Q: What does PBE0 give for Ba3La8BiF32 (space group P1) (remark: the magnetic order is undecided)?
A: The largest atomic magnetic moment is 0.18 μ_B and the saturation magnetization is 0.02 T.

Q: What does r²SCAN give for Rb4RuO4 (space group C2/m) (remark: the magnetic order is undecided)?
A: The largest atomic magnetic moment is 1.00 μ_B, the saturation magnetization is 0.00 T and the energy advantage of parallel spin alignment over the best alternative arrangement is -1 meV per magnetic atom.

Task: estimate the r2SCAN+rVV10 result for U2C2Se (space group P-3m1).
Answer: largest atomic magnetic moment 1.00 μ_B, saturation magnetization 0.00 T, absolute spin polarisation at the Fermi level 0.00 % and energy advantage of parallel spin alignment over the best alternative arrangement -17 meV per magnetic atom

Q: What does r²SCAN give for La3O3Se (space group C2/m) (remark: the magnetic order is undecided)?
A: The largest atomic magnetic moment is 0.09 μ_B and the saturation magnetization is 0.08 T.

Q: What does GGA-PBEsol give for ZrMnFe (space group Amm2)?
A: The largest atomic magnetic moment is 1.28 μ_B, the saturation magnetization is 0.00 T, the absolute spin polarisation at the Fermi level is 0.00 % and the energy advantage of parallel spin alignment over the best alternative arrangement is -7 meV per magnetic atom.

Task: estimate the r²SCAN result for Zr3FeN (space group Cmcm).
Answer: largest atomic magnetic moment 2.08 μ_B, saturation magnetization 0.00 T, absolute spin polarisation at the Fermi level 0.00 % and energy advantage of parallel spin alignment over the best alternative arrangement -72 meV per magnetic atom

Q: What does r²SCAN give for Ba6IrO2 (space group C2/c)?
A: The largest atomic magnetic moment is 0.02 μ_B, the saturation magnetization is 0.02 T and the absolute spin polarisation at the Fermi level is 10 %.

Q: What does r2SCAN+rVV10 give for IrWSb4C6O6F26 (space group P1) (remark: the magnetic order is undecided)?
A: The largest atomic magnetic moment is 0.30 μ_B, the saturation magnetization is 0.02 T and the energy advantage of parallel spin alignment over the best alternative arrangement is 0.0 meV per magnetic atom.

Task: estimate the r²SCAN result for Fe4CoSiB2 (space group I4/mcm).
Answer: largest atomic magnetic moment 2.27 μ_B, saturation magnetization 1.52 T, absolute spin polarisation at the Fermi level 54 % and energy advantage of parallel spin alignment over the best alternative arrangement 17 meV per magnetic atom
As measured, Fe4CoSiB2 (alloy, tetragonal Cr5B3 type, I4/mcm) has a saturation moment per atom of 0.905 μB (5 K, SQUID magnetometry).

Task: estimate the r²SCAN result for Ta44CrB90 (space group C2/m) (remark: the magnetic order is undecided).
Answer: largest atomic magnetic moment 2.73 μ_B, saturation magnetization 0.03 T and absolute spin polarisation at the Fermi level 2 %

Q: What does r2SCAN+U+rVV10 give for Fe10OF19 (space group Amm2)?
A: The largest atomic magnetic moment is 3.94 μ_B, the saturation magnetization is 0.03 T and the energy advantage of parallel spin alignment over the best alternative arrangement is -38 meV per magnetic atom.

Task: estimate the HSE result for pyrochlore Tl2Mn2O7.
Answer: largest atomic magnetic moment 2.68 μ_B, saturation magnetization 0.58 T and energy advantage of parallel spin alignment over the best alternative arrangement 18 meV per magnetic atom
In experiments on it, the ordered moment is 2.5 μB (polycrystal, for Mn, 50 K, neutron powder diffraction) and the saturation magnetisation is 0.4 T.

Q: What does HSE give for MnSiF6 (space group R-3) (remark: the magnetic order is undecided)?
A: The largest atomic magnetic moment is 4.32 μ_B, the saturation magnetization is 0.00 T and the energy advantage of parallel spin alignment over the best alternative arrangement is -1 meV per magnetic atom.

Q: What does r²SCAN give for MnFe3In2 (space group Cmmm)?
A: The largest atomic magnetic moment is 3.50 μ_B, the saturation magnetization is 1.45 T, the absolute spin polarisation at the Fermi level is 36 % and the energy advantage of parallel spin alignment over the best alternative arrangement is 26 meV per magnetic atom.

Q: What does r2SCAN0 give for Ca7Ag(O2)8 (space group P1) (remark: the magnetic order is undecided)?
A: The largest atomic magnetic moment is 0.42 μ_B and the saturation magnetization is 0.04 T.

Task: estimate the r²SCAN result for Ti3InO (space group Pm-3m) (remark: the magnetic order is undecided).
Answer: largest atomic magnetic moment 0.63 μ_B, saturation magnetization 0.49 T, absolute spin polarisation at the Fermi level 15 % and energy advantage of parallel spin alignment over the best alternative arrangement 3 meV per magnetic atom

Q: What does r²SCAN give for Zr4CoAg (space group P4/mmm) (remark: the magnetic order is undecided)?
A: The largest atomic magnetic moment is 1.54 μ_B, the saturation magnetization is 0.00 T, the absolute spin polarisation at the Fermi level is 0.00 % and the energy advantage of parallel spin alignment over the best alternative arrangement is -3 meV per magnetic atom.

Q: What does r2SCAN+rVV10 give for CaNb3O6 (space group Immm)?
A: The largest atomic magnetic moment is 0.17 μ_B, the saturation magnetization is 0.00 T and the energy advantage of parallel spin alignment over the best alternative arrangement is -10 meV per magnetic atom.

Q: What does r²SCAN give for Zr5Co4Ni (space group Cmcm)?
A: The largest atomic magnetic moment is 1.02 μ_B, the saturation magnetization is 0.00 T and the absolute spin polarisation at the Fermi level is 0.00 %.

Task: estimate the r²SCAN result for MnFe3Si4 (space group R3).
Answer: largest atomic magnetic moment 2.23 μ_B, saturation magnetization 0.68 T, absolute spin polarisation at the Fermi level 80 % and energy advantage of parallel spin alignment over the best alternative arrangement 12 meV per magnetic atom

Q: What does r²SCAN give for Y7Rh3 (space group P63mc)?
A: The largest atomic magnetic moment is 0.07 μ_B, the saturation magnetization is 0.01 T and the absolute spin polarisation at the Fermi level is 8 %.

Q: What does r²SCAN give for Ba2NiUO6 (space group Fm-3m) (remark: the magnetic order is undecided)?
A: The largest atomic magnetic moment is 1.62 μ_B, the saturation magnetization is 0.00 T and the energy advantage of parallel spin alignment over the best alternative arrangement is 0.0 meV per magnetic atom.

Task: estimate the B3LYP result for MnIn8Si7O28 (space group Cm) (remark: the magnetic order is undecided).
Answer: largest atomic magnetic moment 2.34 μ_B and saturation magnetization 0.06 T

Q: What does r²SCAN give for SmCoGe (space group Pnma) (remark: 4f moments left out)?
A: The largest atomic magnetic moment is 1.45 μ_B, the saturation magnetization is 0.00 T, the absolute spin polarisation at the Fermi level is 0.00 % and the energy advantage of parallel spin alignment over the best alternative arrangement is -67 meV per magnetic atom.

Task: estimate the HSE result for BiTi7Si8O28 (space group C2) (remark: the magnetic order is undecided).
Answer: largest atomic magnetic moment 0.74 μ_B, saturation magnetization 0.02 T and energy advantage of parallel spin alignment over the best alternative arrangement -9 meV per magnetic atom

Task: estimate the r2SCAN+U result for Zn15V16SbO48 (space group P1).
Answer: largest atomic magnetic moment 1.46 μ_B, saturation magnetization 0.26 T and energy advantage of parallel spin alignment over the best alternative arrangement 1 meV per magnetic atom

Q: What does r²SCAN give for Sr3PaO6 (space group P21/c) (remark: the magnetic order is undecided)?
A: The largest atomic magnetic moment is 0.16 μ_B, the saturation magnetization is 0.07 T, the absolute spin polarisation at the Fermi level is 100 % and the energy advantage of parallel spin alignment over the best alternative arrangement is 0.0 meV per magnetic atom.

Task: estimate the r²SCAN result for BaRuTeO6 (space group P312) (remark: the magnetic order is undecided).
Answer: largest atomic magnetic moment 1.16 μ_B, saturation magnetization 0.00 T and energy advantage of parallel spin alignment over the best alternative arrangement -1 meV per magnetic atom

Task: estimate the r2SCANh result for Al16Ti7NbO40 (space group Fmm2) (remark: the magnetic order is undecided).
Answer: largest atomic magnetic moment 0.40 μ_B and saturation magnetization 0.02 T

Task: estimate the r²SCAN result for Y3GeN (space group Cmcm).
Answer: largest atomic magnetic moment 0.11 μ_B, saturation magnetization 0.00 T and absolute spin polarisation at the Fermi level 0.00 %

Q: What does r²SCAN give for FeNi2B (space group Pnma)?
A: The largest atomic magnetic moment is 2.76 μ_B, the saturation magnetization is 1.01 T, the absolute spin polarisation at the Fermi level is 39 % and the energy advantage of parallel spin alignment over the best alternative arrangement is 34 meV per magnetic atom.

Q: What does r²SCAN give for Hf2Ti3Ga4 (space group P21/c)?
A: The largest atomic magnetic moment is 0.89 μ_B, the saturation magnetization is 0.00 T, the absolute spin polarisation at the Fermi level is 0.00 % and the energy advantage of parallel spin alignment over the best alternative arrangement is -6 meV per magnetic atom.